Calculated properties

SrPa2O6 (space group Immm, no. 71)
functional: HSE06
calculated direct gap E_g^dir: 4.55 eV

MgCoO2 (space group P21/m, no. 11)
functional: r2SCAN+U
calculated direct gap E_g^dir: 3.00 eV

Li2CaSi (space group P63/mmc, no. 194)
functional: HSE06
calculated direct gap E_g^dir: 0.42 eV

ZnSb2O6 (space group P-31m, no. 162)
functional: HSE06
calculated direct gap E_g^dir: 3.75 eV
mass per unit volume: 6.39 g cm⁻³
decomposition energy (negative if stable): 68 meV/atom
experiment: ZnSb2O6 (P42/mnm): band gap = 3.31 eV (single crystal, 295 K, UV-vis absorption edge); ZnSb2O6 (ordonezite, P42/mnm): density = 6.64 g/cm³